Task: estimate the r²SCAN+U result for trigonal V2MnBaAg2O8 (P-3, #147).
Answer: calculated band gap Eg 2.6 eV

Task: estimate the r²SCAN+rVV10 result for orthorhombic HgTl2O2 (C222_1, #20).
Answer: total magnetic moment per atom 0.0 μB/atom

Q: What does DFT-r2SCAN give for orthorhombic LiHS (Cmc2_1, #36)?
A: The calculated band gap Eg is 4.1 eV.

Q: What does DFT-PBE give for LiScIr2 (Fm-3m)?
A: The mass density is 12.20 g/cm^3, the crystal binding energy relative to isolated atoms is 5.56 eV atom⁻¹ and the N(EF) is 0.50 per eV per atom.

Task: estimate the r²SCAN+D3 result for monoclinic AgTe2I (P2_1/c, #14).
Answer: total magnetic moment per atom 0.0 μB/atom

Task: estimate the DFT-r2SCAN result for Ga2B3P5O20 (P1).
Answer: volume per atom 12 Å³ per atom

Task: estimate the DFT-r2SCAN result for tetragonal Th4Mn2P3N4 (I4/mmm, #139).
Answer: total magnetic moment per atom 0.0 μB/atom

Q: What does HSE06 under pressure (with r²SCAN's cells and pressures) give for tetragonal CdRbBr3 (P4/mbm, #127)?
A: The HSE06 volume deformation potential of the minimum direct band gap is -3.27 eV.

Q: What does DFT-r2SCAN give for orthorhombic CoPS (Pca2_1, #29)?
A: The mass density is 5.13 g/cm^3, the decomposition energy (negative if stable) is -90 meV atom⁻¹ and the crystal binding energy relative to isolated atoms is 4.30 eV atom⁻¹.
As measured, CoPS (pyrite-type derivative) has a density of 5.08 g/cm³ (298 K, tetragonal, X-ray density).

Q: What does DFT-PBE give for Cs2KMnF6 (I4/mmm)?
A: The largest site-resolved magnetic moment is 3.20 Bohr magnetons, the magnetic polarization J is 0.24 T and the energy change from FM to the most stable non-FM ordering is 0.0 meV per magnetic atom.

Task: estimate the r²SCAN+rVV10 result for rhombohedral PdCl2 (R-3, #148).
Answer: mass density 3.82 g/cm^3, decomposition energy (negative if stable) 48 meV atom⁻¹ and crystal binding energy relative to isolated atoms 3.00 eV atom⁻¹
Measurements on PdCl2 (phase not stated) find a cohesive energy of 2.83 eV per atom (heats of formation). Measurements on PdCl2 (rhombic, Pnnm) find a density of 4 g/cm³.

Task: estimate the DFT-r2SCAN result for LaHg2 (P6/mmm).
Answer: heat of formation -0.6 eV atom⁻¹

Task: estimate the HSEsol result for tetragonal CuBiCs2Cl6 (P4mm, #99).
Answer: volume per atom 29 Å³ per atom

Q: What does DFT-PBE give for monoclinic ZnRh6Mo2W (P2_1/m, #11)?
A: The mass density is 12.17 g/cm^3, the decomposition energy (negative if stable) is 46 meV atom⁻¹, the crystal binding energy relative to isolated atoms is 5.87 eV atom⁻¹ and the N(EF) is 0.60 per eV per atom.

Task: estimate the r²SCAN+rVV10 result for monoclinic Pt3Tl2S4 (C2/m, #12).
Answer: total magnetic moment per atom 0.0 μB/atom

Task: estimate the DFT-HSE06 result for monoclinic BiLiO2 (C2/c, #15).
Answer: calculated smallest direct band-gap energy Eg,dir 3.73 eV, mass density 5.41 g/cm^3 and decomposition energy (negative if stable) 40 meV atom⁻¹

Task: estimate the r²SCAN+U result for orthorhombic Fe2Pb2O5 (Fdd2, #43).
Answer: largest site-resolved magnetic moment 3.74 Bohr magnetons, magnetic polarization J 0.00 T and energy change from FM to the most stable non-FM ordering -130 meV per magnetic atom

Task: estimate the DFT-r2SCAN result for cubic ZnCo8Fe14Zr6 (F-43m, #216).
Answer: volume per atom 14 Å³ per atom

Task: estimate the DFT-r2SCAN result for NaFe2Zn2As3 (P2/c).
Answer: mass density 5.35 g/cm^3, decomposition energy (negative if stable) 32 meV atom⁻¹, crystal binding energy relative to isolated atoms 3.00 eV atom⁻¹ and N(EF) 0.03 per eV per atom

Task: estimate the DFT-HSE06 result for DyLuS3 (R32) (remark: 4f levels left out).
Answer: calculated band gap Eg 3.3 eV

Task: estimate the r²SCAN+U result for orthorhombic FeF3 (Pnma, #62).
Answer: total magnetic moment per atom 0.0 μB/atom

Q: What does r²SCAN+U give for cubic CoLaO3 (Pm-3m, #221)?
A: The volume per atom is 11 Å³ per atom.
Experiment gives CoLaO3 (C2/c) a volume of 11.11 Å³/atom (diffraction).

Q: What does DFT-r2SCAN give for Li3PaO4 (I4/mmm)?
A: The mass density is 6.15 g/cm^3 and the crystal binding energy relative to isolated atoms is 5.71 eV atom⁻¹.

Task: estimate the DFT-r2SCAN result for SrCa2SbN (P4/mmm).
Answer: B0 58 GPa